Measurements on MnAlGe (Cu2Sb type, P4/nmm) find an ordered moment of 1.7 μB (for Mn, M(I) site). At the LDA level, orthorhombic MnAlGe (Pmmn) (↑↓↑↓ spin order) shows an electronic density of states near the Fermi level (within about 0.4 eV) of 0.974 states/eV per atom and a maximum site-projected spin moment of 0.000 μB.

According to r2SCAN, SnNb2O6 (C2/c) (+4.5% biaxial strain in the (001) plane, other dimensions held) has a mean biaxial stress (tension positive) of 10.22 GPa.

At the r2SCAN level, hexagonal Y3PdNiCuAl3 (P-6) shows an electronic density of states near the Fermi level (within about 0.2 eV) of 0.692 states/eV per atom.

According to GFN1-xTB (tight binding), trigonal GeC (P3m1) has an average volume per atom of 12.4 Å3/atom.

According to r2SCAN, orthorhombic TiNb11 (Cmmm) (under uniaxial strain of -2% in the [100] direction) (remark: doubtful: the k-mesh, or the interpolation on it, may be too coarse) has an E_strain of 2.180 meV/atom and a stress along the uniaxial loading direction (positive for tension) of -1.224 GPa.

According to OFR2, Ni3FePt4 (P4/mmm) has a net magnetization of 0.85 μB per atom.

At the SCAN level, hexagonal TiIr3SiGe (P-6m2) (in the TiNi3SiGe lattice) shows an electronic density of states near the Fermi level (within about 0.2 eV) of 0.761 states/eV per atom.

According to PET-OMat-S (machine-learned potential), orthorhombic SnSi5Ge6 (C222) has a G_VRH of 47.22 GPa, a VRH-averaged elastic modulus E of 114.4 GPa, a ν_VRH of 0.212, a hardness (Vickers, empirical estimate) of 7.130 GPa, a polycrystalline longitudinal sound velocity of 5.568 km/s and an isotropic aggregate VS of 3.367 km/s.

At the r2SCAN+D3(BJ) level, triclinic C22H18Cl2N2Pd (P-1) (under 2 GPa) shows a maximum distance from Pd to its first-shell neighbors of 2.011 Å and a dilatation ΔV/V of -10.15 %.

At the LDA level, cubic ErZrCo2 (Fm-3m) shows an electronic density of states near the Fermi level (within about 0.2 eV) of 6.923 states/eV per atom, an average Fermi velocity of 0.464 10⁵ m/s and a maximum site-projected spin moment of 0.013 μB.

At the HSE06 level, monoclinic Ga2Al2NP3 (Cm) (+1% biaxial strain parallel to (100)) shows a computed minimum vertical band gap of 1.207 eV, a harmonic mean of the directional hole effective masses of 0.283 m_e, an E_strain of 2.597 meV/atom and a mean biaxial stress (tension positive) of 2.337 GPa.

At the r2SCAN level, Co3N (P6322) (+1.6% biaxial strain in the (10-10) plane, other dimensions held) (remark: doubtful) shows an E_strain of 7.577 meV/atom and a mean biaxial stress (tension positive) of 7.670 GPa.

According to PBEsol, orthorhombic ZrSc2Pt3In3 (Amm2) has an electronic density of states near the Fermi level (within about 0.2 eV) of 0.554 states/eV per atom.

According to CHGNet 0.3.0 (machine-learned potential), orthorhombic Ge3Si3C2 (Pmm2) (under uniaxial strain of -2.4% in the [001] direction) (remark: doubtful: it relaxed to a cell whose proportions differ from the given one's by over 8%) has an average volume per atom of 15.7 Å3/atom.

According to HSE06, trigonal Mg2HgCdTe4 (P3m1) has a computed minimum vertical band gap of 1.381 eV, a G_VRH of 13.99 GPa, a VRH-averaged elastic modulus E of 37.44 GPa, a single-crystal elastic constant C11 of 59.20 GPa, a single-crystal elastic constant C12 of 31.71 GPa and a single-crystal elastic constant C13 of 25.12 GPa.

According to MACE-MPA-0 (machine-learned potential), hexagonal BaCaSbH (P6_3mc) (remark: without LO-TO splitting) has an ω_max(Γ) of 900 cm⁻¹.

At the SOGGA level, cubic VWMnGe (F-43m) (remark: not the ground state; doubtful; without LO-TO splitting) shows an ω_max(Γ) of 239 cm⁻¹.

According to HSE06, orthorhombic Ni6Al5Sn (Cmmm) has a formation energy per atom of -0.61 eV/atom.

According to PBEsol, trigonal Sr3HfTiMnO9 (P3m1) (remark: doubtful) has a harmonic mean of the directional hole effective masses of 2.922 m_e.

As measured, Co2N (Pnnm) has a volume of 9.52 Å³/atom (diffraction). According to r2SCAN, trigonal Co2N (P-31m) has an average volume per atom of 8.9 Å3/atom.

At the PBEsol+SOC level, SmTeF (P4/nmm) shows a net magnetization of 1.75 μB per atom.

At the PET-OMat-S (machine-learned potential) level, orthorhombic Pt3Co2 (Cmmm) shows a bulk modulus K of 206 GPa.

According to PBEsol, tetragonal Mg4Ag4Bi3Sb (I4mm) has a single-crystal elastic constant C33 of 86.55 GPa, a single-crystal elastic constant C44 of 5.85 GPa, a ν_VRH of 0.413, a polycrystalline longitudinal sound velocity of 3.008 km/s, an isotropic aggregate VS of 1.156 km/s and a Debye temperature from elastic wave velocities of 137.8 K.

According to optB88-vdW, cubic TaRhCo4 (F-43m) has an average volume per atom of 12.3 Å3/atom.

At the r2SCAN+rVV10 level, α-TiAu (+3% biaxial strain parallel to (110)) shows an electronic density of states near the Fermi level (within about 0.2 eV) of 0.518 states/eV per atom and an average Fermi velocity of 4.194 10⁵ m/s.

At the HSE12s level, tetragonal Ti8Fe6IrPt (I4/mmm) shows an electronic density of states near the Fermi level (within about 0.4 eV) of 0.366 states/eV per atom.

According to PBEsol, trigonal TiMoCo8Al2 (P3m1) has an isotropic aggregate VS of 3.323 km/s and a Debye temperature from elastic wave velocities of 490.6 K.

At the SCAN+rVV10 level, Be2SeS (P-4m2) shows a computed Eg of 2.91 eV.

At the r2SCAN level, LiTiIrSn (F-43m) shows an average volume per atom of 15.5 Å3/atom.

According to PBEsol, orthorhombic PbNb6Se16 (Amm2) has a formation energy per atom of -0.45 eV/atom.

At the r2SCAN level, Cs2Li4Ac2BiSb3 (Cm) shows a formation energy per atom of -0.95 eV/atom.

Experimentally, YGe2 (phase not stated) has a band gap of 0 eV (a metal, no gap). According to HSE12s, tetragonal YGe2 (I4/mmm) has a computed Eg of 0.00 eV.